2H-cadmium iodide in P3̄m1 by OFR2 => computed lowest direct bandgap 2.815 eV [observed: CdI2 (P63mc): smallest direct gap 3.8 eV (at an unstated temperature, by optical reflectivity, on a single crystal)]
Cs₂Rb₂CdP₂ in R3̄m, in the unit cell of Cs₂K₂CdP₂ by PBEsol+D3(BJ) => computed lowest direct bandgap 0.944 eV
silicon carbide (SiC) in Imm2, at a pressure of 15 GPa by mTASK => computed lowest direct bandgap 2.154 eV [observed: SiC (3C, F-43m) at ambient pressure: smallest direct gap 5.8 eV (X5v-X1c critical point transition, assigned with band calculation, reflectivity)]
SnGeSi₄ in Imm2, at a pressure of 1 GPa by HSE06 => computed lowest direct bandgap 0.875 eV
Rb₂HOBr in P2₁/m, -0.5% [001] uniaxial strain by HSE06 => computed lowest direct bandgap 5.008 eV
cadmium cyanamide (CdCN₂) in R3̄m by r2SCAN+rVV10 => computed lowest direct bandgap 2.752 eV
Ag₂AlBS₄ in I4̄, +1.5% biaxial strain parallel to (001) by PBEsol => computed lowest direct bandgap 2.123 eV
LiH₄WNS₄ in I4̄ by DD-PBE0+SOC => computed lowest direct bandgap 3.456 eV
A-type Y2O3 in P-3m1, at 8 GPa by r2SCAN => computed lowest direct bandgap 5.313 eV [observed: Y2O3 (Ia-3) at ambient pressure: band gap 5.6 eV (approximate)]
AlBP₂ in Pmn2₁, +2.4% [001] uniaxial strain by PBEsol => computed lowest direct bandgap 0.596 eV
Be₄SeTe₃ in P4̄m2, at a pressure of 2 GPa by TASK => computed lowest direct bandgap 2.962 eV
Pb₄Cd₂Se₅Te in P3̄m1, +1.5% biaxial strain parallel to (0001) by DSH => computed lowest direct bandgap 0.730 eV
MgCd₂O₃ in P3m1 by HSE06 => computed lowest direct bandgap 1.435 eV
CsLaS₂ in R3̄m by PBEsol+SOC => computed lowest direct bandgap 2.417 eV
ScAgO₂ in P6₃/mmc, at a pressure of 12 GPa by GW (G₀W₀@r2SCAN) => computed lowest direct bandgap 3.998 eV
Cd₂Zr₃O₈ in C2/m by LDA => computed lowest direct bandgap 3.427 eV
Tl3In2Cl2Br3 in Cm by RS-DDH => computed lowest direct bandgap 3.151 eV
rutile titanium dioxide by r2SCAN+rVV10 => computed lowest direct bandgap 2.212 eV [observed: smallest direct gap 3.2 eV (rutile)]
Y₂C₃N₆ in C2/m, -1.2% biaxial strain parallel to (001) by LC-ωPBE => computed lowest direct bandgap 8.932 eV, energy relative to the unstrained structure 2.071 meV/atom, ⟨σ_∥⟩ (tension positive) -2.230 GPa
wurtzite zinc oxide in P6₃mc, (101̄0) biaxial strain, ε_∥ = -2.25%, ε_⊥ = 0 by DD-r2SCANH => computed lowest direct bandgap 3.477 eV [observed: unstrained ZnO (P63mc): band gap 3.34 eV]
half-Heusler LuNiSb, at a pressure of 2 GPa by HSE06 => computed lowest direct bandgap 1.607 eV
Na₂Li₂SnO₄ in C2/m, +1.5% [100] uniaxial strain by HSE06 => computed lowest direct bandgap 3.824 eV
RbLaO₂ in R3m by HSE06 => computed lowest direct bandgap 5.270 eV
Cd₂SeTe in P3m1 by HSE06 => computed lowest direct bandgap 1.059 eV